Computed values

AM05 gives V3C (space group Cmcm) a density of states within about 0.2 eV of the Fermi energy of 0.532 states/eV per atom. MS-PBEl gives Al₃Ir₂RuSc₃ (space group P-62m, no. 189) (remark: doubtful) a density of states within about 0.2 eV of the Fermi energy of 0.750 states/eV per atom. PBEsol gives W₂AgLaO₈ (space group I-4, no. 82) (ε_[110] = +0.5%, uniaxial) a calculated energy gap of 2.75 eV. LDA predicts that antiperovskite Ba3SnO (space group Pm-3m) (+3.6% biaxial strain in the (110) plane, other dimensions held) has a calculated energy gap of 0.00 eV. PBEsol gives CuNiRu (space group Imm2, no. 44) (P = 5 GPa) a calculated energy gap of 0.00 eV. HSE06+D3(BJ) gives Sn3PtS8 (space group P-3m1) a calculated direct band gap of 2.350 eV. HSE06 gives Zn₂OCl₂ (space group Fddd, no. 70) (+1.5% strain along the [001] axis, no transverse cell relaxation) (remark: doubtful) a directionally averaged hole effective mass (harmonic mean) of 1.341 m0. HSEsol gives Pd₂Rb₃CsH₈ (space group P-4, no. 81) (P = 4 GPa) a calculated energy gap of 4.14 eV. vdW-DF-cx gives Zn₂PbHgS₃Se (space group Cm, no. 8) (at the lattice parameters of CdHgZn₂S₃Se) a calculated direct band gap of 1.217 eV. SG4 predicts that InGaPSb (space group P2221) (+1% biaxial strain in the (001) plane) has a V/N of 26.9 Å³/atom. PBEsol predicts that Cu₃PSe₄ (space group Pmn2₁, no. 31) has a polycrystalline shear modulus in the Voigt-Reuss-Hill approximation of 30.34 GPa, a VRH-averaged elastic modulus E of 80.25 GPa, a polycrystalline Poisson's ratio ν (Hill average) of 0.322, a polycrystalline longitudinal elastic wave velocity vl of 4.549 km s⁻¹, a polycrystalline transverse sound velocity of 2.329 km s⁻¹ and a Debye temperature ΘD from the average sound velocity of 286.4 K. SOGGA gives Ca5Au4Mg (space group P4/mmm) (-1.2% uniaxial strain along [001]) a density of states within about 0.2 eV of the Fermi energy of 0.644 states/eV per atom, a strain energy Es of 0.459 meV/atom and an applied uniaxial stress (σ > 0 for tension) of -0.486 GPa. WC gives Li₆AsP (space group P-6m2, no. 187) a ΔHf of -0.72 eV/atom. r²SCAN gives PuGe₂ (space group P6/mmm, no. 191) (remark: not the ground state; doubtful: the cell isn't fully relaxed) a polycrystalline longitudinal elastic wave velocity vl of 2.529 km s⁻¹, a polycrystalline transverse sound velocity of 0.820 km s⁻¹ and a Debye temperature ΘD from the average sound velocity of 100.3 K. PBEsol+SOC gives In₃Mn₂ (space group P4/m, no. 83) (at the lattice parameters of Ti₂In₃) a total magnetic moment per atom of 1.39 μB/atom. HSE06 predicts that BiNaS₂ (space group R3m, no. 160) (R3m configuration, 55% heteroatomic pairs) has a ΔHf of -0.71 eV/atom. AM05 gives WTl₄O₅ (space group I4, no. 79) an electron band mass of 0.36 m0. MACE-MPA-0 (machine-learned potential) gives ZnCoSr₂O₂S₂ (space group P3m1, no. 156) an elastic tensor component C44 of 28.38 GPa, a polycrystalline Poisson's ratio ν (Hill average) of 0.291, a polycrystalline longitudinal elastic wave velocity vl of 4.687 km s⁻¹, a polycrystalline transverse sound velocity of 2.545 km s⁻¹ and a Debye temperature ΘD from the average sound velocity of 315.4 K. SevenNet-l3i5 (machine-learned potential) gives Sc₆Lu₂SbAs₇ (space group Imm2, no. 44) a V/N of 22.0 Å³/atom. PBEsol+SOC predicts that Ga₅RuU (space group P4/mmm, no. 123) (remark: not the ground state) has a total magnetic moment per atom of 0.15 μB/atom. PBEsol predicts that Ag₈Au (space group I4/mmm, no. 139) (+0.5% equibiaxial strain in (001)) has a density of states within about 0.2 eV of the Fermi energy of 0.263 states/eV per atom, a strain energy Es of 0.255 meV/atom and a ⟨σ∥⟩ (tension positive) of 0.456 GPa. HSE06 gives CuCsBr₃ (space group I4/mmm, no. 139) (ε_[001] = +1.6%, uniaxial) an average Poisson strain of -0.268 %. PBEsol predicts that VNaAgF₆ (space group F-43m, no. 216) has a maximum local spin moment of 0.781 μ_B. rVV10 gives C₅H₈O₃S₂ (space group P2₁/c, no. 14) (P = 1 GPa) a V/N of 10.0 Å³/atom. Measurements on C5H8O3S2 (P21/c) at ambient pressure find a volume of 11.37 Å³/atom (150 K, diffraction).